Simulation summary

Crystal; Space group; System; measured; Theory; Remark; Result
Zr2WVSe8; -; sheet; -; DFT-PBEsol; -; net magnetization 0.10 Bohr magnetons per atom
TiSi4C5; R3m, No. 160; -2% isotropic strain within the (0001) plane; -; DFT-PBEsol; -; "directionally averaged hole effective mass (harmonic mean) 0.803 m₀; E_strain 14.55 meV per atom; average in-plane stress (tensile positive) -11.12 GPa"
TiVO4 (titanium vanadium oxide); Pc, No. 7; ε_[010] = -0.75%, uniaxial; -; DFT-PBEsol; -; "a 5.433 Å; b lattice parameter 4.527 Å; c-axis lattice parameter 5.416 Å; volumetric mass density 4.491 g cm⁻³; nearest-neighbor distance averaged over all atoms 1.851 Å; distance from titanium to the closest atom in its first coordination shell 1.852 Å"
corundum divanadium trioxide; -; -; ordered moment 1.2 μB (for V); DFT-PBEsol; doubtful; "DOS within ~0.2 eV of EF 0.303 states/eV per atom; spin polarization near the Fermi level 19.76 %; maximum spin magnetic moment on a single atom 1.018 μB"
2H-gallium(III) antimonide; -; -; -; SCAN; doubtful: it includes the strain energy of another functional's geometry; ΔE relative to the ZB phase 11.67 meV per atom
NbTi3Si4 (niobium titanium silicide); Pmmm, No. 47; -; -; optB88-vdW; doubtful: it includes the strain energy of another functional's geometry; enthalpy of formation -0.40 eV/atom
ordered Mg0.2Zn0.8O; C2/m, No. 12; ε_[001] = +2.25%, uniaxial; Mg0.2Zn0.8O (alloy, Fm-3m): smallest direct gap 4.73 eV (film, abstract says band gap); PBEsol+D3(BJ); -; calculated minimum direct energy gap 1.583 eV
lacunar spinel V4GeS8; -; -; -; DFT (r2SCAN); -; net magnetization 0.31 Bohr magnetons per atom
Sb2SeTe2; -; free-standing 2D crystal, biaxial in-plane strain ε = +4.8%; -; PW91; -; conduction band minimum below the vacuum level 5.16 eV
cubic barium zirconium oxide; Pm-3m, No. 221; ε_[111] = -0.8%, uniaxial; unstrained BaZrO3 (Pm-3m): electronic permittivity 4; DFT (LDA); -; "lowest optical-branch frequency at the BZ center (negative for an imaginary mode) 103.7 cm-1; mean electronic dielectric constant ε∞ 4.931"
Al2AsPO8; I-4, No. 82; -1.2% isotropic strain within the (001) plane; -; DFT-PBEsol; -; cell volume per atom 15.8 A^3/atom
CrWFe2Ga4Ge4; I-42m; -; -; DFT (r2SCAN); doubtful: it includes the strain energy of another functional's geometry; enthalpy of formation 0.05 eV/atom
TaMoCo6 intermetallic; P4/mmm, No. 123; at p = 2.5 GPa; -; DFT-PBEsol; -; "a 5.038 Å; c-axis lattice parameter 3.559 Å; volumetric mass density 11.59 g cm⁻³; nearest-neighbor distance averaged over all atoms 2.489 Å; distance from molybdenum to the closest atom in its first coordination shell 2.492 Å; maximum distance from Mo to its first-shell neighbors 2.519 Å"
B5P3N2; R3m; -; -; GFN1-xTB (tight binding); -; cell volume per atom 9.6 A^3/atom
HfTa2VSi4 (hafnium tantalum vanadium silicide); Pmm2, No. 25; -; -; DFT-PBE; -; "volumetric mass density 9.170 g cm⁻³; nearest-neighbor distance averaged over all atoms 2.630 Å; a 3.262 Å; b lattice parameter 8.047 Å; c-axis lattice parameter 4.854 Å; ⟨d⟩ from the V site to its 12 NNs 2.824 Å"
ordered PbS0.2Te0.8; I4/mmm, No. 139; -; -; DFT-PBE; -; cell volume per atom 33.9 A^3/atom
NbCoCu intermetallic; Imma, No. 74; -; -; DFT-PBEsol; -; cell volume per atom 12.8 A^3/atom
CoPt3Si4 (cobalt platinum silicide); Pm, No. 6; -; -; optB88-vdW; doubtful: it includes the strain energy of another functional's geometry; enthalpy of formation -0.56 eV/atom
Mo4Se7Te; Cm; -; -; DFT (LDA); -; calculated minimum direct energy gap 1.135 eV
CaCoSi2O6; C2/c, No. 15; -; volume 11.09 Å³/atom (diffraction); PBE+U; -; cell volume per atom 11.5 A^3/atom
BiSbSe2Te; R3m; -; highest zone-centre phonon 186.6 cm⁻¹ (5 K, polarised Raman scattering); DFT (LDA); without LO-TO splitting; ω_max(Γ) 186 cm-1
dicalcium nitride hydride; P-3m1, No. 164; -; -; DFT (LDA); -; lowest optical-branch frequency at the BZ center (negative for an imaginary mode) 190.2 cm-1
Zn2SnSiO6; R3, No. 146; +2.4% isotropic strain within the (0001) plane; -; DFT-PBEsol; -; "E_strain 14.69 meV per atom; average in-plane stress (tensile positive) 9.680 GPa"
Hf2ZrSiO8; R3m, No. 160; at the lattice parameters of Hf2ZrTiO8; -; DFT-PBE; -; electron effective mass m* 1.40 m₀